Computed values

| Compound | Symmetry | System | Method | Remark | Result | observed |
|---|---|---|---|---|---|---|
| TcZr₃Y₁₁NaO₂₄ | P1, triclinic | - | r²SCAN | the magnetic order is undecided | total magnetic moment per atom 0.07 μB/atom | - |
| Mg₆B₁₄O₃₀S | F23, cubic | - | r²SCAN | - | density ρ 2.97 g/cm³; energy relative to competing phases 36 meV atom⁻¹; atomisation energy per atom 6.25 eV/atom | - |
| In₂Y₃KSe₆ | C2/m, monoclinic | - | r²SCAN | - | E_f -1.69 eV/atom | - |
| Zr₅CSb₃ | P6₃/mcm, hexagonal | - | r²SCAN | - | total magnetic moment per atom 0.00 μB/atom | - |
| Li₂Ge₃Te₂O₁₃ | P-3, trigonal | - | r²SCAN | - | density ρ 5.03 g/cm³; energy relative to competing phases 71 meV atom⁻¹; atomisation energy per atom 4.33 eV/atom | - |
| AlNbTi₂ | I4/mmm, tetragonal | - | r²SCAN | - | G 56 GPa; modulus of elasticity 147 GPa | - |
| Mo₃Mg | P4/nmm, tetragonal | - | r²SCAN | - | bulk modulus B 129 GPa | - |
| AlInN₂ | Pmc2₁, orthorhombic | - | HSE06 | - | calculated bandgap 2.54 eV | Al0.5In0.5N (alloy, wurtzite, P63mc): optical gap 2.56 eV (film, sputtered on sapphire, degenerate n-type 10^20-10^21 cm-3, Burstein-Moss shifted) |
| AuBa₄KS₄ | I4/mmm, tetragonal | neutral missing S atom | r²SCAN | - | change in net spin moment caused by a single vacancy 0.39 μB | - |
| KH₂S₃ | P-1, triclinic | - | r²SCAN | - | V/N 22.0 A^3/atom | - |
| VCuSr₂O₆ | Fm-3m, cubic | - | r²SCAN | - | E_f -2.40 eV/atom | - |
| Lu₂Si₂O₇ | Fd-3m, cubic | - | r²SCAN | - | calculated bandgap 5.70 eV | Lu2Si2O7 (C2/m): optical gap 7.15 eV (10 K, exciton peak in synchrotron VUV luminescence excitation) |
| (001) Fe₄GeSi surface | P4/nmm, tetragonal | - | RPBE | relaxed again to a c axis 6% longer than its try's | DFT-RPBE adsorption energy E_ads of H 0.19 eV; E_ads of CH₃ (RPBE) 0.61 eV; E_ads(H) − E_ads(CH₃) (RPBE) -0.42 eV | - |
| (120) NiCo₂Nb₂TiSi₃ surface | Pnma, orthorhombic | spin polarisation off | r²SCAN | - | surface energy σ 2.73 J/m² | - |
| chalcopyrite CdSiAs₂ | - | - | HSE06 | - | calculated lowest direct bandgap 1.44 eV | band gap 1.55 eV (chalcopyrite, 298 K, direct) |
| RhSn10Ge4AsO32 | Fmmm | - | r²SCAN | - | density ρ 6.74 g/cm³; energy relative to competing phases 50 meV atom⁻¹; atomisation energy per atom 4.78 eV/atom | - |
| (001) PdRbCsGe₂ surface | P-1, triclinic | - | r²SCAN+rVV10 | - | vacuum work function 1.49 eV | - |
| BeZn₂S₃ | Cmc2₁, orthorhombic | - | r²SCAN+rVV10 | - | density ρ 3.73 g/cm³; energy relative to competing phases 10 meV atom⁻¹; atomisation energy per atom 3.80 eV/atom | - |
| Cd₃HgO₄ | Cmmm, orthorhombic | - | r²SCAN | - | V/N 13.5 A^3/atom | - |
| ZnCdCa₃As₂S₂ | R-3m, rhombohedral | - | DD-RSH-CAM with spin-orbit coupling | - | calculated difference between the lowest direct and fundamental band gaps (E_dir − E_g) in DD-RSH-CAM 0.11 eV | - |
| Sn₆MoV₈CsSb₅ | Cmmm, orthorhombic | - | r²SCAN+rVV10 | - | bulk modulus B 52 GPa | - |
| (102) Na₃ON₃ surface | P4/mbm, tetragonal | - | r²SCAN+rVV10 | - | surface energy σ 0.48 J/m² | - |
| (001) tetragonal spinel Mn₂MgO₄ surface | - | on: anion | r²SCAN | - | energy of adsorption E_ad of H bound to an anion 0.32 eV | - |
| BiLi₅Te | P6₃/mmc, hexagonal | - | r²SCAN+D4 | - | E_f -0.85 eV/atom | - |
| Zr2TiO6 | P42/mnm | - | HSE06 | - | calculated lowest direct bandgap 4.32 eV; calculated electronic band gap E_g with SOC included 4.24 eV; density ρ 5.06 g/cm³; energy relative to competing phases 65 meV atom⁻¹ | - |
| Hf₃SiO₈ | I-42m, tetragonal | - | r²SCAN | - | total magnetic moment per atom 0.00 μB/atom | - |
| (-112) TaIn₂La₃Sr₂O₁₂ surface | P-1, triclinic | - | r²SCAN | - | ionisation energy 5.66 eV | - |
| orthorhombic CaHfO3 | Pnma | - | HSEsol | - | V/N 12.4 A^3/atom | - |
| (110) CoGe₂ surface | Fm-3m, cubic | spin polarisation off | r²SCAN | - | surface energy σ 1.20 J/m² | - |
| Sc₂AsS | I4₁/amd, tetragonal | - | r²SCAN | - | V/N 19.1 A^3/atom | - |
| Na2SiS3 | Cmc21 | - | r²SCAN | - | G 13 GPa; modulus of elasticity 34 GPa | - |
| Al₈GaN₉ | P3m1, trigonal | missing N atom | the study of a defect in HSE06 (on r²SCAN's structures) | - | HSE06 donor ionization energy 1.53 eV; HSE06 acceptor ionisation energy of the defect, measured from the top of the valence band 4.00 eV; HSE06-calculated depth of the deepest anion vacancy defect level, measured from the nearer of the VBM and CBM 1.53 eV | - |